Computed values

Hf3Zr3N (R-3) | DFT-PBEsol | net magnetic moment μ: 0.00 Bohr magnetons per atom
Mg4VO5 (Immm) | DFT (r2SCAN) | shear modulus of elasticity: 130 GPa | Young's modulus E: 311 GPa
RbMnF4 (P4/mbm) | r2SCAN+U | V/N: 16.3 A^3/atom [observed: RbMnF4 (P21/c): volume 15.33 Å³/atom (293 K, diffraction)]
MgMn2H4 (Fd-3m) | DFT (r2SCAN) | largest atom-resolved magnetic moment: 2.36 Bohr magnetons | μ_0M_s: 1.11 T | magnitude of the spin polarization at the Fermi level: 41 % | energy advantage of parallel spin alignment over the best alternative arrangement: 7 meV per magnetic atom
LiAlGeO4 (Imma) | DFT (r2SCAN) | mass per unit volume: 4.35 g/cc | E_compound − E_competing phases: 8 meV per atom | cohesive energy per atom: 5.42 eV/atom
ordered FeSe0.5S0.5 (P4mm) | r2SCAN+rVV10 | largest atom-resolved magnetic moment: 2.96 Bohr magnetons | μ_0M_s: 0.00 T | energy advantage of parallel spin alignment over the best alternative arrangement: -358 meV per magnetic atom
TlNb2MoF6 (R-3m) | r2SCAN+U (remark: the magnetic order is undecided) | largest atom-resolved magnetic moment: 3.77 Bohr magnetons | μ_0M_s: 0.01 T | magnitude of the spin polarization at the Fermi level: 3 %
Hf2FeCoAs2 (P-4m2) | DFT-PBE | largest atom-resolved magnetic moment: 0.84 Bohr magnetons | μ_0M_s: 0.11 T | magnitude of the spin polarization at the Fermi level: 81 % | energy advantage of parallel spin alignment over the best alternative arrangement: 7 meV per magnetic atom